Simulation summary

Calculations on K2CuCl2F2 (space group Cmce) with r2SCAN+U yield a magnetization M of 0.14 μ_B/atom.

Calculations on Cs4Tc6Se13 (space group C2/c) with r2SCAN+rVV10 yield an electron effective mass at 13° from the normal to the ab plane of 43 m_e.

Calculations on BaAcMnS4 (space group Cmcm) with r2SCAN yield a NN Mn–S separation of 2.35 Å, a NN Ac–S separation of 2.99 Å and a NN Ba–S separation of 3.06 Å.

Calculations on Zr5Ga (space group P4/mmm) with r2SCAN yield a Drude plasma energy ħΩ_p of 4.21 eV, a r.m.s. Fermi speed of 3.64 ×10⁵ m/s, a product of electrical resistivity ρ and carrier mean free path λ of 10.9 ×10⁻¹⁶ Ω m², a plasma frequency along the direction where it is lowest of 3.15 eV, a largest intraband plasma frequency of 4.65 eV and a best-axis ρλ of 8.82 ×10⁻¹⁶ Ω m².

With r2SCAN, we obtain for V6CrRu5 (space group Immm) a heat of formation of -0.31 eV atom⁻¹.

With r2SCAN+U shifted to the HSE06 gap, we obtain for EuCoTeO6 (space group P-31c) a refractive index at 589 nm (E ⊥ c) of 2.15 and a RI at 589 nm (along c) of 2.16.

With r2SCAN+rVV10 shifted to the HSE06 gap, we obtain for RbK2LiCl4 (space group Cmcm) a long-wavelength limit of the optical refractive index n∞ of 1.55, a high-frequency dielectric constant of 2.41, a 589 nm refractive index of 1.57, a birefringence Δn at long wavelengths of 0.003, a Δn at 589 nm of 0.003 and an Abbe value of 51.

Calculations on Si2C3H6Cl4 (space group P-1) with r2SCAN+rVV10 shifted to the HSE06 gap yield a long-wavelength limit of the optical refractive index n∞ of 1.67, a high-frequency dielectric constant of 2.79, a 589 nm refractive index of 1.69, a birefringence Δn at long wavelengths of 0.048, a Δn at 589 nm of 0.050 and an Abbe value of 51.

With r2SCAN, we obtain for FePd6Au3 (space group P21/m) a bandgap calculated with spin–orbit coupling (SOC) of 0.00 eV.

With r2SCAN, we obtain for TaNbAu2 (space group Pmma) an unscreened Drude plasma energy of 6.17 eV, a minimum unscreened plasma energy over polarizations of 4.91 eV, a lowest plasmon energy of 13.53 eV, a −Re(ε)/Im(ε) at a wavelength of 633 nm of 0.07, a solar absorptance of an opaque sample of 36 % and a daylight transmission at 10 nm thickness of 20 %.

Calculations on Sr6Bi2Ga12O27 (space group R3) with r2SCAN yield a modulus of rigidity (G) of 39.3 GPa, a Young's modulus E of 102 GPa, a negative ratio of transverse to axial strain of 0.29, a density ρ of 5.33 g/cm^3, a bulk modulus under hydrostatic loading of 82.2 GPa and a universal anisotropy index (5G_V/GR + KV/KR − 6) of 0.08.

With HSE06, we obtain for KAgF3 (space group Pnma) a magnitude of the largest Ag magnetic moment within atomic spheres of 0.58 Bohr magnetons and a magnitude of the largest F magnetic moment within atomic spheres of 0.10 Bohr magnetons. In experiments on it, the ordered moment is 0.47 μB (for Ag, give or take 0.15, at 2 K, by neutron diffraction, on a powder).

Calculations on AgHfF6 (space group Fm-3m) with HSE06 yield a calculated band gap of 2.26 eV.

With r2SCAN+rVV10, we obtain for BaNiSi (space group P4/nmm) a reflectivity at 450 nm of 37 %, a reflectivity at 550 nm of 44 %, a reflectivity at 633 nm of 44 % and a reflectivity at 650 nm of 46 %.

With r2SCAN, we obtain for Ta2OsB2 (space group P4/mnc) a magnitude of the B quadrupole coupling constant of 0.342 MHz and a highest pure quadrupole resonance frequency of boron of 0.172 MHz.

With r2SCAN, we obtain for Zr6CoRh2 (space group Amm2) a 400–700 nm absorption cross section per volume of a sphere in water in the small-particle limit of 13 μm²/μm³ and a 700–1350 nm absorption cross section per volume of a sphere in water in the small-particle limit of 4.0 μm²/μm³.

Calculations on LaYIr2Ga4 (space group Amm2) with r2SCAN (remark: elastically unstable) yield a stiffness matrix element C11 of 105 GPa, a stiffness matrix element C12 of 116 GPa, a stiffness matrix element C13 of 58.3 GPa, a stiffness matrix element C22 of 192 GPa, a stiffness matrix element C23 of 81.4 GPa and a stiffness matrix element C33 of 102 GPa.

Calculations on CsTlCdCl6 (space group P312) with r2SCAN+rVV10 yield a conduction-band density-of-states effective mass of 1.3 m_e, an electron effective density of states (Nc) at 300 K of 3.8e+19 cm⁻³, an energy difference between the first and second conduction bands of 2.42 eV, a hole effective mass of 10 m_e, a m*_DOS,h of 19 m_e and an effective valence band density of states (300 K) of 2.1e+21 cm⁻³.

With r2SCAN+rVV10, we obtain for YSn3Se6 (space group P21/m) an EFG Vzz (Y) of 1.32 ×10²¹ V/m² and an EFG asymmetry parameter η at the Y site of 0.08.

Calculations on Mn2Ir (space group Pnma) with r2SCAN yield a n(Mn 3d) per atom summed over filled states of 5.6, a Mn 3d-band center vs. EF (occupied states) of -3.09 eV, a n(Ir 5d) per atom summed over filled states of 8.2 and an Ir 5d-band center vs. EF (occupied states) of -3.15 eV.

With r2SCAN, we obtain for KAg(SO4)2 (space group P-1) a n(O 2p) per atom summed over filled states of 4.8 and an occupied O 2p band centre relative to the VBM of -2.86 eV.

Calculations on C3H7Br2NO2Pb (space group P21/c) with r2SCAN+rVV10 yield a n(Br 4p) per atom summed over filled states of 5.5 and an occupied Br 4p band centre relative to the VBM of -1.68 eV.

With r2SCAN, we obtain for Y3PdPt (space group P-1) an yttrium 4d density of states at the Fermi energy per eV per yttrium atom of 1.04, a palladium 4d density of states at the Fermi energy per eV per palladium atom of 0.14 and a platinum 5d density of states at the Fermi energy per eV per platinum atom of 0.13.

With r2SCAN+U, we obtain for MgFeV(P2O7)2 (space group P1) a n(Fe 3d) per atom summed over filled states of 5.6, an occupied Fe 3d band centre relative to the VBM of -7.40 eV, a n(V 3d) per atom summed over filled states of 3.0, an occupied V 3d band centre relative to the VBM of -2.17 eV, a n(P 3p) per atom summed over filled states of 1.1 and an occupied P 3p band centre relative to the VBM of -6.99 eV.